Computed values

alpha-PbO2-type SnO2, [010], [100] shear strain component = +1.8% by PBEsol -> wavenumber of the lowest-lying optical phonon at the Brillouin zone centre (negative if imaginary) 135.4 cm^-1
Ag2TlInI4 [P2/m] by PBEsol -> wavenumber of the lowest-lying optical phonon at the Brillouin zone centre (negative if imaginary) 18.16 cm^-1, average ε_∞ 8.506, directionally averaged long-wavelength refractive index 2.917
Cu2CdSnSe3Te [Cm] by r²SCAN -> wavenumber of the lowest-lying optical phonon at the Brillouin zone centre (negative if imaginary) 46.90 cm^-1
H4GeNCl3 [R3, no. 146], 1 GPa by MACE-MPA-0+D3(BJ) (machine-learned potential) -> wavenumber of the lowest-lying optical phonon at the Brillouin zone centre (negative if imaginary) 50.55 cm^-1
Y4ZnSe7 [Cm, no. 8] by PBEsol -> wavenumber of the lowest-lying optical phonon at the Brillouin zone centre (negative if imaginary) 34.80 cm^-1
BaO [P63/mmc, no. 194] by r²SCAN -> wavenumber of the lowest-lying optical phonon at the Brillouin zone centre (negative if imaginary) 76.34 cm^-1
TiMo5 [Cmmm] by HSE06 -> wavenumber of the lowest-lying optical phonon at the Brillouin zone centre (negative if imaginary) 197.8 cm^-1
AuSr2As [R-3m, no. 166] by PBEsol -> wavenumber of the lowest-lying optical phonon at the Brillouin zone centre (negative if imaginary) 62.06 cm^-1
CrHgF6 [R-3, no. 148] by HSE06 -> wavenumber of the lowest-lying optical phonon at the Brillouin zone centre (negative if imaginary) 75.75 cm^-1
ZnIrMg [Imma, no. 74] by PBEsol -> wavenumber of the lowest-lying optical phonon at the Brillouin zone centre (negative if imaginary) 56.46 cm^-1, electron-phonon interaction constant lambda 0.350, conduction-electron mean free path at 300 K 7.148 nm
NH4At [Imm2, no. 44], -1% (001) biaxial strain by N12 -> wavenumber of the lowest-lying optical phonon at the Brillouin zone centre (negative if imaginary) 34.94 cm^-1, average ε_∞ 3.013, directionally averaged long-wavelength refractive index 1.736
Ti3MoCo2 [Fmm2] by PBEsol -> wavenumber of the lowest-lying optical phonon at the Brillouin zone centre (negative if imaginary) 121.9 cm^-1
MnPbCs2Br6 [P-3m1, no. 164] by r²SCAN -> wavenumber of the lowest-lying optical phonon at the Brillouin zone centre (negative if imaginary) 26.04 cm^-1
Ge4F4I3Br [Cm, no. 8] by rVV10 -> wavenumber of the lowest-lying optical phonon at the Brillouin zone centre (negative if imaginary) 31.04 cm^-1
HfCdO3 [R-3, no. 148], +2.4% biaxial strain in (10-10), no Poisson relaxation by r²SCAN -> wavenumber of the lowest-lying optical phonon at the Brillouin zone centre (negative if imaginary) 92.50 cm^-1
R-phase FeBiO3, -3% (0001) biaxial strain by PBEsol0 -> wavenumber of the lowest-lying optical phonon at the Brillouin zone centre (negative if imaginary) 92.06 cm^-1
GePb2Si2C4Sn [P1, no. 1], uniaxial strain ε = -0.5% along [001] by PBEsol -> wavenumber of the lowest-lying optical phonon at the Brillouin zone centre (negative if imaginary) 84.45 cm^-1
Al2CO [I-42d, no. 122] by MACE-MPA-0 (machine-learned potential) -> wavenumber of the lowest-lying optical phonon at the Brillouin zone centre (negative if imaginary) 245.9 cm^-1
Ga [Cmcm, no. 63], 3 GPa by PBEsol -> wavenumber of the lowest-lying optical phonon at the Brillouin zone centre (negative if imaginary) 45.75 cm^-1
Ni2AuCa2 [Immm, no. 71] by PET-OMat-S (machine-learned potential) -> wavenumber of the lowest-lying optical phonon at the Brillouin zone centre (negative if imaginary) 81.00 cm^-1
NiPdSi4 [R-3m, no. 166] by PET-OMat-S (machine-learned potential) (remark: doubtful: it relaxed to a cell whose proportions differ from the given one's by over 8%) -> wavenumber of the lowest-lying optical phonon at the Brillouin zone centre (negative if imaginary) 60.23 cm^-1
InZn3Ba [I4mm, no. 107] by PBEsol -> wavenumber of the lowest-lying optical phonon at the Brillouin zone centre (negative if imaginary) 36.80 cm^-1
Nb2Ni3Co [R-3m], at 2.5 GPa by HSE06 -> wavenumber of the lowest-lying optical phonon at the Brillouin zone centre (negative if imaginary) 15.55 cm^-1
hcp Ag [P63/mmc], +2% biaxial strain in the (11-20) plane, other dimensions held by GFN1-xTB (tight binding) -> wavenumber of the lowest-lying optical phonon at the Brillouin zone centre (negative if imaginary) 54.02 cm^-1
Hf2CaSrN4 [P4mm, no. 99], +1.6% biaxial strain in (001), no Poisson relaxation by r²SCAN -> wavenumber of the lowest-lying optical phonon at the Brillouin zone centre (negative if imaginary) -81.45 cm^-1, average ε_∞ 5.999, directionally averaged long-wavelength refractive index 2.449, optical birefringence (extraordinary minus ordinary) 0.027
spinel Ge3N4, uniaxial strain ε = -1.5% along [111] by r²SCAN -> wavenumber of the lowest-lying optical phonon at the Brillouin zone centre (negative if imaginary) 155.6 cm^-1, average ε_∞ 6.240, directionally averaged long-wavelength refractive index 2.498, optical birefringence (extraordinary minus ordinary) -0.031; vs measured: unstrained Ge3N4 (Fd-3m): refractive index = 2.4 (Brillouin scattering combined with laser ultrasonics)
SiGe [P3m1, no. 156] by MACE-MPA-0 (machine-learned potential) -> wavenumber of the lowest-lying optical phonon at the Brillouin zone centre (negative if imaginary) 70.90 cm^-1
SnTe [Pnma, no. 62] by r2SCAN+rVV10 -> wavenumber of the lowest-lying optical phonon at the Brillouin zone centre (negative if imaginary) 21.17 cm^-1
HgB2C8As8 [P-3m1] by rVV10 -> wavenumber of the lowest-lying optical phonon at the Brillouin zone centre (negative if imaginary) -31.35 cm^-1
WC-type RuB, +2% biaxial strain in (10-10), no Poisson relaxation by SG4 -> wavenumber of the lowest-lying optical phonon at the Brillouin zone centre (negative if imaginary) 516.2 cm^-1
Sn2In2STe4 [P-3m1] by LDA -> wavenumber of the lowest-lying optical phonon at the Brillouin zone centre (negative if imaginary) -39.03 cm^-1
AuNa3I2 [I4/mmm, no. 139] by PET-MAD-S 1.6 (machine-learned potential) -> wavenumber of the lowest-lying optical phonon at the Brillouin zone centre (negative if imaginary) 24.28 cm^-1